Simulation summary

Crystal	Symmetry	Case	experiment	Method	Remark	Result
tetragonal LaY₃Sc₄Sb₄	I4mm	-	-	SevenNet-l3i5 (machine-learned potential)	-	atomic volume 26.7 A^3/atom
LuTaGe4	Amm2	-	-	DFT (r2SCAN)	-	lowest optical-branch frequency at the BZ center (negative for an imaginary mode) 75.69 cm-1
Ru2Cu2Co	Immm	-	-	DFT-PBEsol	-	incompressibility 234 GPa
cubic ZrRh₃B	Pm-3m	-	-	DFT-PBEsol	-	ΔE_f -0.76 eV per atom
tetragonal LuRuIn₅	P4/mmm	-	-	DFT (r2SCAN)	-	crystallographic density D_x 9.013 g/cm3; nearest-neighbor distance averaged over all atoms 2.867 Å; unit cell dimension a 4.592 Å; lattice constant c 7.427 Å; average of the 12 shortest interatomic distances from the Lu site 3.217 Å
monoclinic NaAgSeTe₂	C2/c	-	-	DFT (r2SCAN)	-	ΔE_f -0.32 eV per atom
rhombohedral ordered Sn₀.₄Si₀.₂Ge₀.₄	R3m	pressurized to 6 GPa	-	HISS	-	average DOS within approximately ±0.2 eV of the Fermi level 0.061 states/eV per atom
tetragonal AgAsN₂	I-42d	-	-	DFT-PBEsol	doubtful: two programs disagree under PBEsol	calculated band gap 0.26 eV
hexagonal Li₆InSn	P-6m2	-	-	DFT (r2SCAN)	-	calculated band gap 0.00 eV
tetragonal LuScSe₂	P4/mmm	-	-	hybrid DFT (HSE06)	-	ΔE_f -1.72 eV per atom
Ti4S5Te3	P3m1	+2.4% uniaxial strain along [11-20]	-	MS1	-	calculated band gap 0.00 eV
TiAs2O6Cl2	P-3	-	-	HSE06+D3(BJ)	-	calculated band gap 4.97 eV
hexagonal Be₅Zr	P6/mmm	-	-	DFT (r2SCAN)	-	ρ_ab (phonon-limited, 300 K) 31.02 μΩ·cm; phonon-induced electrical resistivity in the c direction at 300 K 30.53 μΩ·cm; electron-phonon coupling parameter 0.480; electron mean free path at 300 K 9.259 nm
tetragonal Nb₄N₅	I4/m	-	-	PET-MAD-S 1.6 (machine-learned potential)	without LO-TO splitting	ω_max(Γ) 598 cm-1
tetragonal HfAlC₂	P4/mmm	-	-	PET-OMat-S (machine-learned potential)	-	Voigt–Reuss–Hill shear modulus 120.8 GPa; Hill Young's modulus E_H 301.4 GPa; C11 398.6 GPa; C12 96.49 GPa; C13 113.5 GPa; C33 350.7 GPa
epsilon-elemental iron	-	-	Fe (Im-3m): band gap = 0 eV (a metal, no gap)	r2SCAN+rVV10	-	calculated band gap 0.00 eV
tetragonal YPd₂Ge₂	I4/mmm	+0.5% [100] uniaxial strain	-	TPSS	-	average DOS within approximately ±0.2 eV of the Fermi level 0.506 states/eV per atom
monoclinic Al₂CrN₃	C2/m	lattice fixed to that of Sc₂CrN₃	-	PBE0	-	net spin moment 0.00 Bohr magnetons per atom
orthorhombic Ta₅Co	Cmmm	-	-	HSEsol	-	lowest optical-branch frequency at the BZ center (negative for an imaginary mode) 105.4 cm-1
cubic MgTi₂O₄	-	-	-	PET-OMat-S (machine-learned potential)	-	atomic volume 11.2 A^3/atom
triclinic Al₂Ti₄O₁₁	P-1	-	-	HSE06+D3(BJ)	-	incompressibility 45 GPa
Au2HPS4	P1	-	-	sX-LDA	-	calculated minimum direct band gap 2.575 eV
monoclinic HfPbGe₂O₈	C2/m	-	-	PET-OMAD-S (machine-learned potential)	-	atomic volume 11.3 A^3/atom
TiTa2V3C3	P3m1	-	-	DFT (r2SCAN)	-	atomic volume 12.2 A^3/atom
LaTiPt2Ge2	P-3m1	-	-	rev-vdW-DF2	-	ΔE_f -0.97 eV per atom
CdAlSbSe	R3m	-	-	DFT (r2SCAN)	without LO-TO splitting	ω_max(Γ) 341 cm-1
Zn2Si	Fm-3m	-2% biaxial strain in the (001) plane	-	DFT (LDA)	-	atomic volume 15.6 A^3/atom
rhombohedral WNbS₂Se₂	R3m	-	-	rVV10	-	average DOS within approximately ±0.2 eV of the Fermi level 0.506 states/eV per atom; Voigt–Reuss–Hill shear modulus 29.88 GPa; Hill Young's modulus E_H 75.41 GPa; C11 172.5 GPa; C12 49.56 GPa; C13 15.13 GPa
monoclinic BaSrSc₂Te₆	Cm	-	-	DFT (r2SCAN)	-	calculated minimum direct band gap 1.516 eV
Rb2LiMoF6	Fm-3m	-	-	HISS	without LO-TO splitting	ω_max(Γ) 534 cm-1
monoclinic Ge₃Si₆C	Cm	-	-	DFT (r2SCAN)	-	atomic volume 18.8 A^3/atom
Be2Mg2STe3	P-4m2	-	-	DFT-PBEsol	-	ΔE_f -0.61 eV per atom